First-principles data

| Formula | Symmetry | lab value | Functional | Bulk elastic modulus [GPa] |
|---|---|---|---|---|
| Ga₇RhMo₈O₃₂ | Fmm2 | - | r2SCAN+U | 225 |
| CuAlOS | P2₁/c | - | r2SCAN | 58 |
| Zr₅MoZn₄ | P4/mmm | - | r2SCAN | 118 |
| V₄AlC₃ MAX phase | - | - | r2SCAN | 232 |
| CuGa2AsS2 | I-4m2 | - | r2SCAN | 80 |
| Cs₂Au₂SnS₄ | Fddd | - | r2SCAN+rVV10 | 20 |
| Ta4CoNi | I422 | - | r2SCAN | 235 |
| Mg₂HgTe₃ | Cc | - | r2SCAN+rVV10 | 40 |
| iron dioxide | P4₂/mnm | - | r2SCAN | 139 |
| BaRu₂O₆ | P3̄1m | - | r2SCAN | 100 |
| tetragonal Mn₃Ge | - | Mn3Ge (hexagonal kagome, antiferromagnetic, P63/mmc): bulk modulus = 65.9 GPa (single crystal, 300 K, resonant ultrasound spectroscopy) | r2SCAN | 87 |
| Bi₇FeSb₂₄Se₄₈ | Cm | - | r2SCAN+rVV10 | 28 |